DFT results

At the r²SCAN level, SrCa2Zn5Ga4 [C2] shows a bulk modulus of 60 GPa. According to EAM (force field), FePtAu4 [#12] has a bulk modulus of 179 GPa. According to PBEsol, TiCo2Ni3Al4 [#99] has a bulk modulus of 181 GPa. At the MACE-MPA-0 (machine-learned potential) level, Y3GaSe4S2 [#1] shows a bulk modulus of 52 GPa. At the rVV10 level, BiInTeS2 [#6] shows a bulk modulus of 34 GPa. At the HSE06 level, LaScGa2 [#123] shows a bulk modulus of 67 GPa. At the PBEsol level, AuBiOS [#67] shows a bulk modulus of 91 GPa. At the PET-MAD-S 1.6 (machine-learned potential) level, CaCu2Ge [P63/mmc] shows a bulk modulus of 63 GPa. At the PET-OMat-S (machine-learned potential) level, Co4NiAl3 [#160] shows a bulk modulus of 144 GPa. According to SevenNet-l3i5 (machine-learned potential), MgCd2ZnSe4 [#156] has a bulk modulus of 47 GPa. According to PBEsol, InGa2As2Sb [#119] has a bulk modulus of 58 GPa. According to PBEsol, SrNiCu2Ga4 [R-3m] has a bulk modulus of 78 GPa. According to PET-MAD-S 1.6 (machine-learned potential), ordered AlSb0.75P0.25 [#215] has a bulk modulus of 56 GPa. At the PET-MAD-S 1.6 (machine-learned potential) level, Nb8Mo [#139] shows a bulk modulus of 114 GPa. According to MACE-MPA-0 (machine-learned potential), AgAu5O4 [#12] has a bulk modulus of 54 GPa. According to PBEsol, RbAgCl3 [#15] has a bulk modulus of 13 GPa. Measurements on TaSi2 (P6422) find a bulk modulus of 192.5 GPa (295 K, resonant ultrasound spectroscopy). According to r²SCAN, hexagonal TaSi2 has a bulk modulus of 196 GPa. At the PET-OMAD-S (machine-learned potential) level, Zr2Pt2GaSb [#122] shows a bulk modulus of 143 GPa. At the PBEsol level, NiGe2 [#225] shows a bulk modulus of 126 GPa. According to PBEsol, Bi2S2Se [#71] has a bulk modulus of 40 GPa. According to PBEsol, Ga3Al2PSb4 [#160] has a bulk modulus of 56 GPa. At the PBEsol level, BaPd2InGe [#129] shows a bulk modulus of 81 GPa. According to MACE-MPA-0 (machine-learned potential), Zr3RhCu2Al3 [#189] has a bulk modulus of 113 GPa. According to SevenNet-0 (machine-learned potential), La2Zn2Al3 [#63] has a bulk modulus of 59 GPa.